Pb2SeTe (space group No. 129) / r²SCAN (remark: without LO-TO splitting) / highest Γ-point phonon frequency: 122 cm-1
MoIr (space group P4/mmm) / PET-OMAD-S (machine-learned potential) / cell volume per atom: 14.5 Å³ per atom [measured: MoIr (Pmma): volume = 14.64 Å³/atom (diffraction)]
PdPt2Sb2 (space group R-3m) / r²SCAN / a: 4.028 angstrom / lattice parameter c: 21.28 angstrom / D_calc: 12.33 g/cm3 / avg. NN distance rNN: 2.654 angstrom / shortest Pd–neighbor distance in the first coordination shell: 2.790 angstrom / maximum distance from Pd to its first-shell neighbors: 2.813 angstrom
GaB2Sb3 (space group No. 156) / GGA-PBEsol / density of states N(E) averaged over approximately EF ± 0.2 eV: 0.136 states/eV per atom
TaMoCN (space group No. 160) / PET-OMAD-S (machine-learned potential) / bulk modulus B: 288 GPa
InGaS2 (space group No. 31) / PET-OMAD-S (machine-learned potential) / E_f: -0.56 eV/atom
InAlGa2PSb3 (space group No. 8) / rSCAN (remark: doubtful: it includes the strain energy of another functional's geometry) / energy of mixing ΔE_mix (reference states: InGa3PSb3 and InAl3PSb3, both in space group R3m): 1.883 meV atom⁻¹
AgGa3As2Se2 (space group No. 115), -1.2% equibiaxial strain in (110) / CAM-B3LYP / computed Eg: 3.27 eV
Pd4Ni (space group No. 139), uniaxially strained by +1% along [110] / HSE / computed Eg: 0.00 eV
InGaSSe2 (space group No. 9) / PET-OMat-S (machine-learned potential) / cell volume per atom: 27.7 Å³ per atom
Fe2MnPd (space group Cmmm) / PET-OMat-S (machine-learned potential) (remark: not the ground state) / E_f: 0.11 eV/atom
Sn2BO3Br (space group No. 150), in the unit cell of Pb2BO3Br / GGA-PBEsol / computed smallest valence-to-conduction band gap at the same k-point: 2.777 eV
ScRuRhGa (space group No. 216) / RPA@r²SCAN / E_f: -0.74 eV/atom
Sr2BaAl (space group No. 99) / r²SCAN (remark: without LO-TO splitting) / highest Γ-point phonon frequency: 174 cm-1
BaSeBr (space group No. 71), in the unit cell of BaSBr / HSE03 / computed smallest valence-to-conduction band gap at the same k-point: 2.537 eV
Sr2VWO6 (space group Fm-3m) / PBEsol+SOC (remark: not the ground state) / magnetic moment: 0.08 μ_B/atom
Ga2Al2As3Bi (space group R3m) / LDA / cell volume per atom: 24.2 Å³ per atom
LiYSe2 (space group No. 164) / r²SCAN / effective mass of electrons: 0.57 m_0
Sr2NiCuAs2 (space group No. 187) / HSE / cell volume per atom: 22.0 Å³ per atom
ZnTe (space group No. 181), uniaxially strained by -1.6% along [1-100] / evGW0@r²SCAN / computed Eg: 1.51 eV [measured: unstrained ZnTe (sphalerite, F-43m): band gap = 2.25 eV (at Γ)]
Rb2AgInI4 (space group No. 10) / r²SCAN / E_f: -1.13 eV/atom
LaCu2BiO2Se2 (space group P4mm), +1% biaxial strain in the (100) plane / GGA-PBEsol / lowest zone-center optical phonon frequency (negative if imaginary): 46.60 cm-1
Ta2O5 (space group Cmmm) / PET-OMAD-S (machine-learned potential) / cell volume per atom: 13.8 Å³ per atom [measured: Ta2O5 (Pmmm): volume = 12.73 Å³/atom (diffraction)]
CaMg2Cd3 (space group No. 123) / MACE-MPA-0 (machine-learned potential) / Hill shear modulus: 14.99 GPa / E_VRH: 39.10 GPa / second-order elastic constant C11: 38.90 GPa / second-order elastic constant C12: 28.85 GPa / second-order elastic constant C13: 29.40 GPa / second-order elastic constant C33: 48.89 GPa